Simulation summary

Compound	Space group	System	Method	Theoretical bandgap [eV]	measured
TaOTe	Cmmm	on the lattice of TaOSe	LAK	0.00	-
L12 MgAg3	-	-	GGA-PBEsol	0.00	-
monoclinic GaAlO3	C2/m	+1.5% biaxial strain in the (001) plane, other dimensions held	PBE0@PBE	5.61	GaAlO3 (alloy, R-3c): band gap = 6.45 eV (film, XPS energy-loss onset)
Ga2TeSe	R3m	-	LDA	0.19	GaTe0.5Se0.5 (alloy, monoclinic, C2/m): band gap = 1.8 eV (nanostructure, photoluminescence)
tetragonal ordered Ba0.5Sr0.5TiO3	P4mm, No. 99	-	GW (G0W0@PBE)	3.35	Ba0.5Sr0.5TiO3 (alloy, Pm-3m): optical gap = 3.2 eV (film, spin-coated at 8000 rpm on Si(100), annealed 850 C, reflectance Tauc plot)
monoclinic SnPtS4	C2/m, No. 12	biaxially strained by +2% in the (100) plane	r²SCAN	0.50	-
oxyvanite (V3O5)	-	biaxially strained by -2% in the (001) plane	GGA-PBEsol	0.00	unstrained V3O5 (semiconducting low-temperature phase, P2/c): optical gap = 0.62 eV (single crystal, 296 K, direct-transition plot, approximate, reflectance)
tetragonal VSi2	I4/mmm, No. 139	-	vdW-DF-cx	0.00	VSi2 (P6222): band gap = 0 eV (a metal, no gap)
ZnIn2Te4	I-4	-	HSE06@PBE	1.44	band gap = 1.4 eV (roughly, a direct gap, at an unstated temperature, by optical absorption)
monoclinic Zr3Si3N8	C2, No. 5	-	HSE06@PBE	2.83	-
tetragonal LaAgSn2O6	P4/mmm, No. 123	at a pressure of 8 GPa	HSE06@PBE	3.03	-
orthorhombic tridymite (SiO2)	C2221, No. 20	biaxially strained by +2% in the (001) plane	GLLB-SC	9.97	unstrained SiO2 (amorphous, fused silica): band gap = 8.9 eV
ordered In0.5Ga0.5Se	-	2D sheet, biaxially strained in plane by -1.5%	r²SCAN	2.17	-
Zr3Mo3GaSn	R3	-	RPBE	0.00	-
rhombohedral ordered ZnSn0.5Ge0.5O3	R3, No. 146	-	PBEsol+D3(BJ)	1.41	-
hexagonal ordered Sn0.25Ge0.75	P-6m2, No. 187	-	HSE	0.00	-